Calculations on monoclinic gallium bromide (P2$_{1}$/c, #14) with DFT-HSE06 yield a computed VBM–CBM gap of 4.45 eV. With DFT-HSE06, we obtain for trigonal CsCaBiCl$_{6}$ (P312, #149) a computed VBM–CBM gap of 5.09 eV. With DFT-HSE06, we obtain for orthorhombic CsPu$_{2}$F$_{7}$ (Cmmm, #65) a computed VBM–CBM gap of 3.89 eV. With r2SCAN+rVV10, we obtain for Cd3AsI3 (Pm) a computed VBM–CBM gap of 1.42 eV. Calculations on trigonal Ni$_{13}$Ga$_{3}$Ge$_{6}$ (P3$_{1}$21, #152) with DFT-r2SCAN yield a computed VBM–CBM gap of 0.00 eV. Calculations on trigonal InGaSnF$_{6}$ (P3m1, #156) with DFT-HSE06 yield a computed VBM–CBM gap of 3.88 eV. Calculations on tetragonal MgNiSi (P4/nmm, #129) with DFT-HSE06 yield a computed VBM–CBM gap of 0.00 eV. Calculations on tetragonal BaCaRh$_{2}$N$_{2}$ (P-4m2, #115) with DFT-HSE06 yield a computed VBM–CBM gap of 0.00 eV. Calculations on monoclinic BiTeO$_{4}$ (C2, #5) with DFT-HSE06 yield a computed VBM–CBM gap of 3.74 eV. Calculations on tetragonal Cs$_{2}$SrH$_{2}$F$_{2}$ (I4/mmm, #139) with DFT-HSE06 yield a computed VBM–CBM gap of 4.65 eV. Calculations on CuHg3S4 (Pmn21) with DFT-r2SCAN yield a computed VBM–CBM gap of 0.00 eV. Calculations on BiScNbO6 (P42nm) with DFT-HSE06 yield a computed VBM–CBM gap of 0.00 eV. Calculations on hexagonal KEuO$_{2}$ (P6$_{3}$/mmc, #194) with DFT-HSE06 yield a computed VBM–CBM gap of 3.28 eV. With DFT-HSE06, we obtain for FrF3 (P212121) a computed VBM–CBM gap of 4.19 eV. Calculations on C22H28N6O8Zn (P-1) with r2SCAN+rVV10 yield a computed VBM–CBM gap of 3.02 eV. Calculations on NaCdScF6 (P42nm) with DFT-HSE06 yield a computed VBM–CBM gap of 7.51 eV. With DFT-HSE06, we obtain for trigonal RaCo$_{2}$F$_{6}$ (P-31m, #162) a computed VBM–CBM gap of 4.85 eV. Calculations on hexagonal ZrCu$_{2}$Zn (P6$_{3}$/mmc, #194) with DFT-r2SCAN yield a computed VBM–CBM gap of 0.00 eV. With DFT-HSE06, we obtain for LaWO4F (C2/m) a computed VBM–CBM gap of 5.98 eV. Calculations on tetragonal Th$_{2}$Cu$_{4}$GaSi$_{3}$ (P-4m2, #115) with DFT-r2SCAN yield a computed VBM–CBM gap of 0.00 eV. Calculations on tetragonal Rb$_{4}$CrS$_{4}$ (P4$_{2}$/nmc, #137) with DFT-HSE06 yield a computed VBM–CBM gap of 2.31 eV. With r2SCAN+U+rVV10, we obtain for BiFe2Si2O9 (P1) a computed VBM–CBM gap of 1.01 eV. Calculations on monoclinic C$_{4}$H$_{10}$BN$_{3}$ (P2$_{1}$/c, #14) with DFT-HSE06 yield a computed VBM–CBM gap of 6.12 eV. Calculations on monoclinic Sr$_{2}$GdOsO$_{6}$ (C2/m, #12) with DFT-HSE06 yield a computed VBM–CBM gap of 2.16 eV. Calculations on monoclinic CuMnRuO$_{6}$ (C2/c, #15) with r2SCAN+U yield a computed VBM–CBM gap of 0.00 eV. With DFT-HSE06, we obtain for hexagonal Ba$_{3}$WN$_{3}$ (P6$_{3}$/m, #176) a computed VBM–CBM gap of 0.00 eV. With DFT-HSE06, we obtain for monoclinic Bi$_{2}$MgCoO$_{6}$ (P2$_{1}$/c, #14) a computed VBM–CBM gap of 0.00 eV. Experimentally, Ag2BiO3 (Pnn2) has a band gap of 1.25 eV (orthorhombic Pnn2, ceramic, spectroscopic ellipsometry). With DFT-HSE06, we obtain for orthorhombic Ag$_{2}$BiO$_{3}$ (Pnn2, #34) a computed VBM–CBM gap of 1.58 eV. Calculations on monoclinic KCa$_{2}$NpBr$_{8}$ (P2/m, #10) with DFT-HSE06 yield a computed VBM–CBM gap of 3.82 eV. Calculations on orthorhombic Al$_{2}$SnO$_{4}$ (Ama2, #40) with DFT-HSE06 yield a computed VBM–CBM gap of 4.68 eV. With DFT-r2SCAN, we obtain for monoclinic LaAu$_{2}$Sn$_{2}$ (P2$_{1}$/m, #11) a computed VBM–CBM gap of 0.00 eV. Calculations on triclinic Zn$_{2}$Cr$_{3}$O$_{8}$ (P-1, #2) with r2SCAN+U yield a computed VBM–CBM gap of 0.48 eV.